DFT results

crystal & symmetry & case & functional & remark & result & lab value \\
\hline
NaCdSi & P4/nmm & - & LDA & - & density of states within about 0.2 eV of the Fermi level 0.377 states/eV per atom & - \\
hexagonal close-packed Li & - & uniaxially strained by -3% along [0001] & r2SCAN & - & volume 21 Å³/atom & unstrained Li (P63/mmc): volume = 21.34 Å³/atom (78 K, diffraction) \\
Rh$_{3}$Sn$_{2}$S$_{2}$ & R$\bar{3}$m & keeping the Ni$_{3}$Sn$_{2}$S$_{2}$ lattice & r2SCAN & - & density of states within about 0.2 eV of the Fermi level 0.525 states/eV per atom & - \\
rock-salt CaS & - & P = 4 GPa & PBEsol & - & bulk modulus 78 GPa & CaS (Fm-3m): bulk modulus = 64 GPa (high-pressure equation of state) \\
Na$_{3}$LiCl$_{4}$ & Pm$\bar{3}$m & - & r2SCAN & doubtful: the cell and its end members may not have kept one structure & energy of mixing from NaCl and LiCl in the Fm-3m structure 23.04 meV/atom & - \\
A15 V$_{3}$Ir & - & - & CHGNet 0.3.0 (machine-learned potential) & - & lowest optical phonon at the zone centre (negative if imaginary) 14.75 cm⁻¹ & - \\
BaAu2S2 & I4/mmm & - & PET-OMat-S (machine-learned potential) & - & lowest optical phonon at the zone centre (negative if imaginary) -121.5 cm⁻¹ & - \\
Re$_{3}$Os & Pm$\bar{3}$n & - & PET-OMat-S (machine-learned potential) & - & elastic constant C11 581.6 GPa; elastic constant C12 225.9 GPa; elastic constant C44 -7.98 GPa & - \\
CdZn2S2Te & P3m1 & - & PBEsol & - & formation energy -0.6 eV/atom & - \\
rorisite (CaFCl) & P4/nmm & - & PBE0@PBE & - & computed smallest direct gap 8.127 eV & - \\
ScAl$_{2}$N$_{3}$ & I$\bar{4}$m2 & - & PET-OMAD-S (machine-learned potential) & - & elastic constant C44 79.02 GPa; Poisson's ratio (Hill average) 0.321; longitudinal speed of sound in a polycrystal 8.976 km/s; transverse speed of sound in a polycrystal 4.607 km/s; elastic Debye temperature 677.7 K & - \\
MgCdTe$_{2}$ & P$\bar{4}$m2 & - & r²SCAN+D4 & - & volume 34 Å³/atom & - \\